At the MACE-MPA-0 (machine-learned potential) level, AgCuO<sub>4</sub> [Imma] (+1% uniaxial strain along [010]) shows a strain energy per atom of 0.293 meV per atom and a σ<sub>uniaxial</sub> (tensile > 0) of 0.667 GPa. At the PBE+U level, Sr<sub>2</sub>TiMnO<sub>6</sub> [Fm-3m] shows a lattice constant a of 7.786 Å. According to LDA, Ni has a total magnetic moment per atom of 0.60 μB per atom. Measurements on Ni (Fm-3m) find a saturation moment per atom of 0.604 μB (extrapolated to 0 K). According to PET-OMat-S+D3(BJ) (machine-learned potential), Ga<sub>4</sub>Se<sub>3</sub>S [R3m] (-1.6% biaxial strain in the (0001) plane) has a cell volume per atom of 23.1 Å3/atom. According to LDA, HgZn3S4 [P3m1] (+1.5% biaxial strain in the (0001) plane) has an electron band mass of 0.10 m_0. According to revTPSS, AsTe [Fm-3m] (-0.5% biaxial strain in the (001) plane) has a density of states N(E) averaged over approximately E<sub>F</sub> ± 0.2 eV of 0.519 states/eV per atom, a Fermi-surface average of v<sub>F</sub> of 15.22 10⁵ m/s, a strain energy per atom of 0.638 meV per atom and a direction-averaged in-plane stress σ<sub>ip</sub> (positive for tension) of -0.786 GPa. According to PET-OMAD-S (machine-learned potential), α-BiB3O6 [C2] (-2.4% uniaxial strain along [001], other dimensions held) has a strain energy per atom of 4.249 meV per atom and a σ<sub>uniaxial</sub> (tensile > 0) of -4.966 GPa. At the LDA level, a sheet of FeCoO4 (+2% biaxial strain in its plane) shows an average nearest-neighbor distance ⟨d<sub>NN</sub>⟩ of 1.844 Å, a thickness t measured between outermost atomic centres of 1.805 Å, a smallest first-neighbour distance of oxygen of 1.835 Å and a maximum first-shell bond length around oxygen of 1.857 Å. At the PET-MAD-S 1.6 (machine-learned potential) level, TaNbN<sub>2</sub> [P-6m2] (P-6m2 order with 25% unlike pairs) shows a transverse acoustic velocity v<sub>T</sub> in polycrystalline form of 3.941 km s⁻¹ and a θ<sub>D</sub>^el of 589.7 K. According to LDA, orthorhombic CsPbBr<sub>3</sub> [Pnma] (remark: doubtful: it includes the strain energy of another functional's geometry) has an enthalpy of formation of -1.56 eV/atom. According to PW91, WZ InAs has a cell volume per atom of 29.8 Å3/atom. In experiments on InAs (F-43m), the volume is 27.79 Å³/atom (diffraction). According to EAM (force field), NiPd [P4/nmm] has a cell volume per atom of 13.0 Å3/atom. According to HSEsol, Hf<sub>2</sub>ZrTiO<sub>8</sub> [I-42m] has a calculated band-gap energy of 4.96 eV. According to PBEsol, a two-dimensional crystal of CdSn<sub>3</sub>O<sub>4</sub> (-1% uniaxial strain in its plane, at right angles to a shortest lattice vector) (remark: doubtful) has a conduction band minimum below the vacuum level of 2.80 eV. At the PBE level, Tb<sub>2</sub>CrGa<sub>6</sub>Ge<sub>2</sub> [P4/mmm] shows an enthalpy of formation of -0.37 eV/atom. At the r²SCAN level, BaSrFe<sub>4</sub>Se<sub>6</sub> [Amm2] (no spin) shows a density of states N(E) averaged over approximately E<sub>F</sub> ± 0.4 eV of 0.633 states/eV per atom. At the PET-OMAD-S (machine-learned potential) level, HfZrN<sub>2</sub> [P-6m2] shows an enthalpy of formation of -1.93 eV/atom. At the LDA level, anatase-type ZrO<sub>2</sub> (+0.5% uniaxial strain along [001]) shows a relative permittivity ε<sub>r</sub> (electronic contribution, averaged over directions) of 4.473, a long-wavelength refractive index n<sub>∞</sub> averaged over polarisation directions of 2.115 and a linear birefringence (e-ray index minus o-ray index) of -0.048. In the lab, unstrained ZrO2 (baddeleyite, P21/c) shows a size of the birefringence of 0.07 (single crystal, at 589 nm). In the lab, unstrained ZrO2 (phase not stated) shows an electronic permittivity of 4.8 (refractive index squared) and a refractive index of 2.1 (at 633 nm). According to PBEsol, wurtzite CdTe has a cell volume per atom of 34.4 Å3/atom. Measurements on CdTe (F-43m) find a volume of 34.01 Å³/atom (diffraction). According to PBEsol, FeP2 [Pnnm] (on the lattice of FeAs2) (remark: doubtful: the gap is so narrow that the bands may be inverted) has an electron band mass of 1.44 m_0. At the PBEsol level, B20 CoSi shows a lowest zone-center optical phonon frequency (negative if imaginary) of 209.6 cm-1. At the PBE0@PBE level, NaLiNb<sub>2</sub>O<sub>6</sub> [R3] (at 4.5 GPa) shows a calculated minimum direct band gap of 5.872 eV. According to r²SCAN, 4H-ZnS [P6<sub>3</sub>mc] (-1.5% biaxial strain in the (0001) plane) has a calculated minimum direct band gap of 2.780 eV. In the lab, unstrained ZnS (4H, P63mc) shows a band gap of 3.85 eV. At the r²SCAN level, Pd<sub>2</sub>AuIn<sub>2</sub> [P3m1] (remark: doubtful: it includes the strain energy of another functional's geometry) shows an enthalpy of formation of -0.45 eV/atom. At the PBEsol level, KNaGa<sub>2</sub>O<sub>4</sub> [P1] (remark: doubtful) shows a m<sub>h</sub>* (harmonic average over directions) of 1.876 m_0. According to revTPSS, PbSnSTe [P4/mmm] has an elastic stiffness c44 of 13.17 GPa, a polycrystalline Poisson's ratio ν (Hill average) of 0.267, a polycrystalline longitudinal sound velocity of 3.500 km s⁻¹, a transverse acoustic velocity v<sub>T</sub> in polycrystalline form of 1.975 km s⁻¹ and a θ<sub>D</sub>^el of 211.4 K. According to SCAN, Mn<sub>9</sub>InGa<sub>2</sub> [P-62m] (+2% biaxial strain in the (0001) plane, other dimensions held) has a total magnetic moment per atom of 2.34 μB per atom. At the r²SCAN level, Pb<sub>2</sub>HgSn<sub>2</sub>Te<sub>5</sub> [P4mm] (at 1 GPa) shows a cell volume per atom of 31.1 Å3/atom. According to rSCAN, CsCl-type PbTe (remark: doubtful: it includes the strain energy of another functional's geometry) has an enthalpy of formation of -0.20 eV/atom. As measured, PbTe (B1, Fm-3m) has a formation enthalpy of -73.2 kJ/mol (298 K). At the SevenNet-0 (machine-learned potential) level, ordered In0.25Ga0.25Al0.5N [Pm] (+2.25% biaxial (010) strain at constant perpendicular cell length) shows a strain energy per atom of 15.58 meV per atom and a direction-averaged in-plane stress σ<sub>ip</sub> (positive for tension) of 8.643 GPa. According to r²SCAN, a sheet of SnPtTe4 (remark: doubtful: it includes the strain energy of another functional's geometry) has an enthalpy of formation of -0.25 eV/atom. At the PBE+D3(BJ) level, SnSSe [R3m] (on the lattice of WSSe) shows a density of states N(E) averaged over approximately E<sub>F</sub> ± 0.2 eV of 0.603 states/eV per atom and a Fermi-surface average of v<sub>F</sub> of 6.684 10⁵ m/s.